Simulation summary

Crystal  Space group  System  experiment  Functional  Remark  Formation energy [eV/atom]
HfIrSi  #62  -  -  LDA  doubtful: it includes the strain energy of another functional's geometry  -1.17
MgZnSi  #59  2 + 2 superlattice  -  PET-OMat-S (machine-learned potential)  -  0.00
Sc2SeSF2  P4mm  1 + 1 superlattice  -  HSE06  -  -2.84
Sc₂Al  #194  -  -  revTPSS  doubtful: it includes the strain energy of another functional's geometry  -0.35
Pd2In3  P-3m1  -  formation enthalpy -285 kJ/mol (at 300 K, by direct drop calorimetry)  optB88-vdW  doubtful: it includes the strain energy of another functional's geometry  -0.40
beta-molybdenum digermanide  #139  -  -  LDA  -  -0.25
ordered Ta₀.₅Nb₀.₅S₂  #164  2 + 2 superlattice  -  r2SCAN+D3(BJ)  -  -1.26
Ir₄In₃Pb₃  #13  2 + 2 superlattice  -  r2SCAN  -  0.03